With r2SCAN meta-GGA, we obtain for Ta4Co6RuCu in Cm a N(E) within ~0.4 eV of EF of 1.022 states/eV per atom, a spin polarization around the Fermi energy of -7.90 % and a maximum site-projected spin moment of 1.589 Bohr magnetons. With HSE06 hybrid DFT, we obtain for Pb2Zn2S3Se in P3m1 a calculated direct band gap of 1.825 eV. Calculations on TlNaF2 in R-3m with DFT (PBEsol) (remark: without LO-TO splitting) yield a highest Γ-point phonon frequency of 291 cm-1. With DFT (PBEsol), we obtain for NaNiO2 in Cmcm (spins alternating (010) planes) a volume of 9.8 Å3/atom. Experimentally, NaNiO2 (C2/m) has a volume of 9.98 Å³/atom (diffraction). Calculations on a 2D sheet of MoSSe with PBE+SOC yield a calculated direct band gap of 1.478 eV. With rSCAN, we obtain for rock-salt TaC in Fm-3m (remark: without LO-TO splitting) a highest Γ-point phonon frequency of 549 cm-1. Calculations on Nd3Ni13B2 in P6/mmm with DFT (PBE) yield an a of 5.018 Å and a c-axis length of 10.92 Å. Experiment gives it a = 5.023 Å (298 K). With DFT (PBE), we obtain for Ga3AlN4 in Cm (+1% biaxial strain in the (100) plane) an a of 11.75 Å, a length of lattice vector b of 3.228 Å, a c-axis length of 5.587 Å, a density of 5.203 g/cc, an average nearest-neighbor distance ⟨dNN⟩ of 1.945 Å and a min. Al–1NN distance of 1.919 Å. With TPSS, we obtain for MnP-type ZrTe in Pnma a calculated band-gap energy of 0.00 eV. With PET-MAD-S 1.6 (machine-learned potential), we obtain for LiNO3 in R-3c (-0.5% uniaxial strain along [11-20]) a total energy per atom referenced to zero strain of 0.058 meV/atom and a uniaxial stress (tension positive) of -0.444 GPa. With DFT (PBEsol), we obtain for GaAlPSb in P3m1 (on the lattice of GaAlAsSb) a polycrystalline shear modulus in the Voigt-Reuss-Hill approximation of 31.00 GPa, a Young's modulus E in the Hill approximation of 76.42 GPa, a C11 of 87.15 GPa, a C12 of 30.26 GPa, a C13 of 18.96 GPa and a C33 of 119.8 GPa. Calculations on NbP in I41md with DFT-LDA yield a volume of 15.4 Å3/atom. Calculations on Cd7ZnS8 in P3m1 with DFT (PBEsol) yield an a of 4.070 Å, a c-axis length of 26.68 Å, a density of 4.809 g/cc, an average nearest-neighbor distance ⟨dNN⟩ of 2.480 Å, a min. S–1NN distance of 2.324 Å and a longest S–neighbour distance in the first coordination sphere of 2.524 Å. With DFT-LDA, we obtain for ZrTiN2 in P-6m2 a formation energy from the elements of -2.13 eV/atom. Calculations on Zr2CTe in P63/mmc with DFT (PBEsol) (remark: without LO-TO splitting) yield a highest Γ-point phonon frequency of 531 cm-1. Calculations on MgPb3O4 in I4mm (+2.25% biaxial strain in the (001) plane, other dimensions held) with DFT-LDA yield a total energy per atom referenced to zero strain of 9.501 meV/atom and an average in-plane stress (tensile positive) of 3.512 GPa.